Calculated properties

[DFT (LDA)] Ni3Ti-type TiPd3 (0001) surface, 11.3 Å thick layer (remark: doubtful: it includes the strain energy of another functional's geometry): E_surf = 2.07 J/m^2
[DFT (PBE)] HfWN2 (11-20) surface (space group P-6m2), 5.9 Å thick layer: DOS near E_F (about ±0.2 eV) = 0.637 states/eV per atom
[PBE+D3(BJ)] Hf3S3Te2Se (space group C2/m): volumetric mass density = 7.332 g/cm3, average distance from each atom to its closest neighbor = 2.646 Å, lattice parameter a = 6.387 Å, unit-cell parameter b = 11.06 Å, c = 12.39 Å, conventional unit-cell parameter β = 90.03 degrees
[DFT (PBEsol)] orthorhombic NiGe (space group Pnma), (100) surface, 5.3 Å film: average distance from each atom to its closest neighbor = 2.326 Å, slab thickness d between the centres of the outermost atoms = 4.748 Å, minimum distance between any two atoms = 2.290 Å
[DFT (PBEsol)] LaIrP (110) surface (space group I41md), 4.4 Å thick layer: DOS near E_F (about ±0.2 eV) = 0.576 states/eV per atom
[PET-MAD-S 1.6+D3(BJ) (machine-learned potential)] ordered GaTe0.5Se0.5 (space group P63mc): bulk modulus B = 29 GPa
[DFT (LDA)] ordered SrHf0.5Ti0.5O3 (space group I4/m): formation energy per atom = -3.67 eV/atom
[DFT (PBEsol)] ScS, (110) film, about 9 Å thick, with La for the outermost Sc: average distance from each atom to its closest neighbor = 2.571 Å, separation of the outermost nuclei along the surface normal = 8.133 Å, nearest-neighbor distance between a substituted site and the rest of the film = 2.617 Å
[optB86b-vdW+U] Ni4TiSiO8 (space group F-43m): largest atomic spin magnetic moment = 1.784 Bohr magnetons
[DFT (PBE)] Ti2CrN3 (110) surface (space group I4/mmm), 8.4 Å thick layer: E_surf = 1.07 J/m^2
[WC] TiRuO4 (100) surface (space group Cmmm), 9.7 Å thick layer: DOS near E_F (about ±0.2 eV) = 0.768 states/eV per atom
[HSE06@PBE] ZnSnO3 (zinc metastannate) (space group C2/m): calculated maximum gap around the Fermi energy = 2.579 eV, calculated HOMO-LUMO gap = 2.579 eV [observed: ZnSnO3 (R-3): optical gap 3.7 eV (at an unstated temperature, by optical absorption)]